DFT results

r²SCAN predicts that ordered Mg0.75Zn0.25Te (No. 215) has an a of 6.380 Å, a theoretical density of 4.149 g cm⁻³ and a mean distance to the closest neighbouring atom of 2.720 Å.
r²SCAN gives Rb2ZnO2 (Ibam) an a of 6.244 Å, a cell length b of 11.03 Å, a length of lattice vector c of 5.468 Å, a theoretical density of 4.734 g cm⁻³ and a mean distance to the closest neighbouring atom of 2.335 Å.
r²SCAN predicts that Rb2Ga2SiGe (Amm2) has an a of 11.55 Å, a cell length b of 4.210 Å, a length of lattice vector c of 7.284 Å, a theoretical density of 3.856 g cm⁻³, a mean distance to the closest neighbouring atom of 2.875 Å and a mean Ga–neighbor distance (3 nearest neighbors) of 2.429 Å.
r2SCAN+D3(BJ) predicts that beta-AuSe (C2/m) (+1.5% uniaxial strain along [001]) has an a of 8.253 Å, a cell length b of 3.680 Å, a length of lattice vector c of 6.450 Å, a theoretical density of 9.729 g cm⁻³, a mean distance to the closest neighbouring atom of 2.448 Å and a shortest Se–neighbor distance in the first coordination shell of 2.431 Å. When AuSe (C2/m) is measured, a = 8.363 Å (powder X-ray diffraction, on the paper's own axes).
rVV10 predicts that TiMoSe2Te2 (No. 187) has an a of 3.522 Å, a length of lattice vector c of 13.69 Å, a theoretical density of 6.290 g cm⁻³ and a mean distance to the closest neighbouring atom of 2.693 Å.
r²SCAN gives CaMg2Al2Se6 (No. 1) an a of 7.436 Å, a cell length b of 7.457 Å, a length of lattice vector c of 7.654 Å, a theoretical density of 3.309 g cm⁻³ and a mean distance to the closest neighbouring atom of 2.446 Å.
r2SCAN+D3(BJ) predicts that HfZrTi2S8 (P3m1) has an a of 3.538 Å, a length of lattice vector c of 23.07 Å, a theoretical density of 4.130 g cm⁻³, a mean distance to the closest neighbouring atom of 2.488 Å, a shortest S–neighbor distance in the first coordination shell of 2.448 Å and a d_max from S to its first coordination shell of 2.535 Å.
r²SCAN predicts that RbNaMgO2 (No. 15) has an a of 6.738 Å, a cell length b of 10.09 Å, a length of lattice vector c of 5.498 Å, a theoretical density of 3.460 g cm⁻³, a mean distance to the closest neighbouring atom of 2.235 Å and an angle β between the conventional lattice vectors a and c of 122.2 degrees.
r2SCAN+rVV10 gives 2H-MoTe2 (P63/mmc) (-1% uniaxial strain along [0001]) an a of 3.545 Å, a length of lattice vector c of 14.03 Å, a theoretical density of 7.637 g cm⁻³, a mean distance to the closest neighbouring atom of 2.720 Å, a shortest Te–neighbor distance in the first coordination shell of 2.720 Å and a d_max from Te to its first coordination shell of 2.720 Å. When unstrained MoTe2 (2H hexagonal, P63/mmc) is measured, a = 3.519, c = 13.963 Å (powder, 300 K, X-ray pair distribution function refinement). When unstrained MoTe2 (P63/mmc) is measured, the density is 7.7 g/cm³.
HSE06 gives AlIn3N2PAs (No. 1) ([001] axis strained uniaxially by -1%) an a of 5.343 Å, a cell length b of 5.455 Å, a length of lattice vector c of 6.302 Å, a theoretical density of 5.584 g cm⁻³, a mean distance to the closest neighbouring atom of 2.139 Å and a shortest In–neighbor distance in the first coordination shell of 2.194 Å.
r²SCAN predicts that Ag4Zn2Al (Cmmm) (remark: doubtful: the k-mesh, or the interpolation on it, may be too coarse) has an a of 6.885 Å, a cell length b of 8.411 Å and a length of lattice vector c of 4.094 Å.
r2SCAN+rVV10 predicts that 3R graphite (carbon) (P = 4.5 GPa) has an a of 2.449 Å, a length of lattice vector c of 9.300 Å, a theoretical density of 2.478 g cm⁻³, a mean distance to the closest neighbouring atom of 1.414 Å, a shortest C–neighbor distance in the first coordination shell of 1.414 Å and a d_max from C to its first coordination shell of 1.414 Å. Measurements on C (hexagonal, P63/mmc) at ambient pressure find a density of 2.26 g/cm³ (293 K). Measurements on C (rhombohedral graphite, R-3m) at ambient pressure find a = 2.46, c = 10.061 Å (hexagonal axes, X-ray diffraction).
r²SCAN gives cubic double perovskite strontium aluminum niobate ([111] axis strained uniaxially by +3%) an a of 7.834 Å, a theoretical density of 5.408 g cm⁻³, a mean distance to the closest neighbouring atom of 2.095 Å, a shortest Sr–neighbor distance in the first coordination shell of 2.736 Å, a d_max from Sr to its first coordination shell of 2.821 Å and an average Poisson strain of -0.625 %. Experiment gives unstrained Sr2AlNbO6 (Fm-3m) a = 7.786 Å (experimental cell edge).
r²SCAN predicts that Mg3IrNi2In3 (No. 189) has an a of 7.525 Å, a length of lattice vector c of 3.129 Å, a theoretical density of 7.869 g cm⁻³ and a mean distance to the closest neighbouring atom of 2.715 Å.
r2SCAN+D3(BJ) predicts that PtSnTe3S (P3m1) (-1% uniaxial strain along [11-20]) has an a of 4.006 Å, a length of lattice vector c of 11.40 Å, a theoretical density of 7.690 g cm⁻³, a mean distance to the closest neighbouring atom of 2.721 Å, a shortest S–neighbor distance in the first coordination shell of 2.694 Å and a d_max from S to its first coordination shell of 2.708 Å.
HSE06 gives RbTlCuAuI4 (No. 5) ([100] axis strained uniaxially by -1%) an a of 12.06 Å, a cell length b of 9.096 Å, a length of lattice vector c of 8.452 Å, a theoretical density of 5.162 g cm⁻³, a mean distance to the closest neighbouring atom of 2.788 Å and a shortest Cu–neighbor distance in the first coordination shell of 2.465 Å.
r²SCAN gives YSc2Al3N6 (No. 164) an a of 3.077 Å, a length of lattice vector c of 15.13 Å, a theoretical density of 4.604 g cm⁻³ and a mean distance to the closest neighbouring atom of 2.160 Å.
HSE06 predicts that Fr4ZnP2 (R-3m) has an a of 6.301 Å, a length of lattice vector c of 27.90 Å, a theoretical density of 5.294 g cm⁻³ and a mean distance to the closest neighbouring atom of 3.058 Å.
PBEsol predicts that SrGeS2 (Pm) has an a of 4.069 Å, a cell length b of 4.035 Å, a length of lattice vector c of 5.714 Å, a theoretical density of 4.147 g cm⁻³, a mean distance to the closest neighbouring atom of 2.500 Å and an angle β between the conventional lattice vectors a and c of 106.7 degrees.
r2SCAN+D3(BJ) predicts that Ga5Al3TeSe7 (No. 156) has an a of 3.792 Å, a length of lattice vector c of 32.63 Å, a theoretical density of 4.537 g cm⁻³, a mean distance to the closest neighbouring atom of 2.462 Å, a shortest Se–neighbor distance in the first coordination shell of 2.454 Å and a d_max from Se to its first coordination shell of 2.467 Å.
r2SCAN+D3(BJ) predicts that carbon ditelluride (CTe2) (No. 205) has an a of 7.562 Å, a theoretical density of 4.104 g cm⁻³, a mean distance to the closest neighbouring atom of 1.904 Å, a shortest Te–neighbor distance in the first coordination shell of 1.904 Å and a d_max from Te to its first coordination shell of 1.904 Å.
r²SCAN predicts that LiNbPtZn (No. 216) has an a of 6.151 Å, a theoretical density of 10.28 g cm⁻³ and a mean distance to the closest neighbouring atom of 2.663 Å.
r²SCAN gives Bi2GeO5 (Cmc21) (-0.75% biaxial strain in the (100) plane) an a of 15.81 Å, a cell length b of 5.478 Å, a length of lattice vector c of 5.361 Å, a theoretical density of 8.165 g cm⁻³, a mean distance to the closest neighbouring atom of 1.957 Å and a shortest Ge–neighbor distance in the first coordination shell of 1.730 Å. In experiments on Bi2GeO5 (Cmc21), a = 15.667, b = 5.493, c = 5.376 Å (diffraction, on the paper's own axes).
r2SCAN+D3(BJ) gives BiSbOS2 (No. 129) (+1.5% (001) biaxial strain) an a of 3.949 Å, a length of lattice vector c of 13.56 Å, a theoretical density of 6.455 g cm⁻³, a mean distance to the closest neighbouring atom of 2.452 Å, a shortest O–neighbor distance in the first coordination shell of 2.338 Å and a d_max from O to its first coordination shell of 2.338 Å.